Computed values

TlCo<sub>2</sub>F<sub>6</sub> [Imma] by r²SCAN+U -> ΔE<sub>f</sub> -2.2 eV atom⁻¹
CdFeF<sub>6</sub> [P-1] by r²SCAN+U -> ΔE<sub>f</sub> -2.2 eV atom⁻¹
Zr<sub>3</sub>O<sub>4</sub>SeS [P4mm] by r²SCAN+D4 -> ΔE<sub>f</sub> -3.1 eV atom⁻¹
Cs<sub>2</sub>MnCrS<sub>4</sub> [C2] by r²SCAN -> ΔE<sub>f</sub> -1.2 eV atom⁻¹
K2CuNbSe4 [Fddd] by r²SCANh -> ΔE<sub>f</sub> -1.1 eV atom⁻¹
Mg4Mn2As2Te3 [R-3m] by r²SCAN+rVV10 -> ΔE<sub>f</sub> -0.8 eV atom⁻¹
Rb<sub>2</sub>LiLuF<sub>6</sub> [Fm-3m] by GGA-PBE -> ΔE<sub>f</sub> -3.3 eV atom⁻¹
Cs<sub>2</sub>FeCl<sub>4</sub> [I4/mmm] by r²SCAN+U+rVV10 -> ΔE<sub>f</sub> -1.9 eV atom⁻¹
Cr<sub>2</sub>Ir<sub>3</sub> [P-3m1], spin-paired calculation by r²SCAN -> ΔE<sub>f</sub> 0.0 eV atom⁻¹
NdAc [P4/mmm] by r²SCAN -> ΔE<sub>f</sub> 0.0 eV atom⁻¹
TiVN<sub>2</sub> [R-3m], spin-paired calculation by GGA-PBE -> ΔE<sub>f</sub> -1.3 eV atom⁻¹
ScCr<sub>2</sub> [I4<sub>1</sub>22] by r²SCAN -> ΔE<sub>f</sub> 0.1 eV atom⁻¹
Cd3(AsO4)2 [C2/m] by r²SCAN -> ΔE<sub>f</sub> -1.4 eV atom⁻¹; vs expt.: Cd3(AsO4)2 (phase not stated): formation enthalpy -1934.3 kJ/mol (298.15 K)
Si2O3Br2 [I41] by r²SCAN+rVV10 -> ΔE<sub>f</sub> -2.2 eV atom⁻¹
FeScO2(OH)2 [Fdd2] by r²SCAN -> ΔE<sub>f</sub> -2.1 eV atom⁻¹
cristobalite-type phosphorus oxynitride [I2<sub>1</sub>2<sub>1</sub>2<sub>1</sub>] by optB86b-vdW -> ΔE<sub>f</sub> -1.2 eV atom⁻¹; vs expt.: PON (alloy, I-42d): formation enthalpy -371.7 kJ/mol (298 K, high-temperature solution calorimetry in sodium molybdate melt)
PbMoTeO6 [P-421m] by r²SCAN -> ΔE<sub>f</sub> -1.6 eV atom⁻¹
VReO<sub>6</sub> [P1] by r²SCAN+rVV10 -> ΔE<sub>f</sub> -2.0 eV atom⁻¹
Cr<sub>3</sub>Co<sub>2</sub>GeN [Fd-3m] by LDA -> ΔE<sub>f</sub> -0.4 eV atom⁻¹
Sc<sub>4</sub>Hf<sub>3</sub>O<sub>12</sub> [R3] by GGA-PBE -> ΔE<sub>f</sub> -3.5 eV atom⁻¹
NaZr3Se6 [R-3] by r²SCAN+rVV10 -> ΔE<sub>f</sub> -1.6 eV atom⁻¹
CuMn<sub>2</sub>O<sub>4</sub> (copper manganite) [I4<sub>1</sub>/a] by r²SCAN+U -> ΔE<sub>f</sub> -1.6 eV atom⁻¹
CsScSe<sub>2</sub> [P6<sub>3</sub>/mmc] by r²SCANh -> ΔE<sub>f</sub> -1.9 eV atom⁻¹
SCl<sub>2</sub> (sulphur dichloride) [P2<sub>1</sub>2<sub>1</sub>2<sub>1</sub>] by r²SCAN+D4 -> ΔE<sub>f</sub> -0.2 eV atom⁻¹